r2SCAN predicts that SrEu(HF₂)₂F₂ in P4mm, tetragonal has a computed band gap of 0.53 eV.
anisotropic Eliashberg theory in PBEsol predicts that rock-salt TiN has a superconducting temperature by anisotropic Eliashberg theory of 9.1 K. In experiments on it, the superconducting temperature is 5 K.
r2SCAN+U predicts that Ni2GaOF5 in Pmn21 has a largest altermagnetic splitting of 0.01 eV, a mean altermagnetic splitting of 0.000 eV and a lead of the best altermagnetic order over the best other of 0.0 meV per magnetic atom.
PBE predicts that Co₂Zn in Fd3̄m, cubic has a density of 8.12 g/cm³, a cohesive energy of 3.57 eV/atom and a states at Fermi level of 1.06 per eV per atom.
HSE06 predicts that GeF2 in P21/c has a computed band gap of 4.23 eV.
PBEsol predicts that LiV₄S₈ in P6₃/mmc, hexagonal has a formation energy of -1.08 eV per atom.
r2SCAN gives La₂InGa₂ in Pmmm, orthorhombic a magnetic moment of 0.00 μB per atom.
LDA against the same mixture predicts that BaAuO₂Br in Ama2, orthorhombic (compare: mixture) has an energy in LDA above the mixture of its competing phases of 247 meV per atom.
optB86b-vdW predicts that Bi₄SnTe₇ in P3̄m1, trigonal has a formation energy of -0.24 eV per atom. Experimentally, it has a formation enthalpy of -255.8 kJ/mol, or -0.2209 eV/atom (298 K, EMF).
r2SCAN gives ordered Hf₀.₅Zr₀.₅Ni in Pmma, orthorhombic a bulk modulus of 155 GPa.
r2SCAN predicts that Ni9Zn7B4 in Pm has a mismatch between the filled Ni d states and palladium's of 0.23 eV.
r2SCAN+rVV10 predicts that Cs₂Cd₇Te₈ in P1, triclinic has a formation energy of -0.67 eV per atom.
r2SCAN gives EuBO3 in P21 a density of 6.31 g/cm³, an energy above competing phases of 88 meV/atom and a cohesive energy of 6.32 eV/atom.
HSE06 predicts that Bi₂FeCrO₆ in R3, rhombohedral has a computed least direct gap of 2.59 eV. In experiments on Bi2FeCrO6 (alloy, R3c), the band gap is 2.7 eV (film, optical transmission).
PBE predicts that CrV2O6 in P42/mnm has a largest atomic moment of 2.08 μB, a magnetisation of 0.52 T, a size of the spin polarisation at Fermi level of 100 % and a lead of parallel spins over the best other order of 16 meV per magnetic atom.
r2SCAN gives Sc2Al4O9 in P-3c1 a magnetic moment of 0.00 μB per atom.
r2SCAN+D4 gives C₃PN₃ in R3m, rhombohedral a computed band gap of 4.67 eV.
r2SCAN+U gives FeScGe₂O₇ in C2, monoclinic a density of 4.52 g/cm³ and an energy above competing phases of 34 meV/atom.
r2SCAN predicts that CuFe2O4 in P1 has a formation energy of -1.34 eV per atom. In the lab, CuFe2O4 (phase not stated) shows a formation enthalpy of -231.35 kcal/mol (298 K).
r2SCAN+U predicts that YMn₂PdO₆ in Cmmm, orthorhombic has a computed band gap of 0.00 eV.
HSE06 gives Bi₂AcO₄Cl in P4/mmm, tetragonal a computed band gap of 2.06 eV.
HSE06 gives MgBe₂H₆ in C2, monoclinic a computed least direct gap of 7.12 eV, a density of 0.75 g/cm³ and an energy above competing phases of 35 meV/atom.
PBE predicts that Sr₂CoH₅ in P4/nmm, tetragonal has a formation energy of -0.46 eV per atom.
r2SCAN with spin-orbit coupling gives KNbO₂ in R3̄m, rhombohedral a spin splitting at the valence edge in r2SCAN of 0.000 meV, a Rashba coefficient of the valence edge in r2SCAN of 0.00 eV Å, a spin splitting at the conduction edge in r2SCAN of 0.000 meV, a Rashba coefficient of the conduction edge in r2SCAN of 0.00 eV Å and a valley splitting of the valence edge in r2SCAN of 0.000 meV.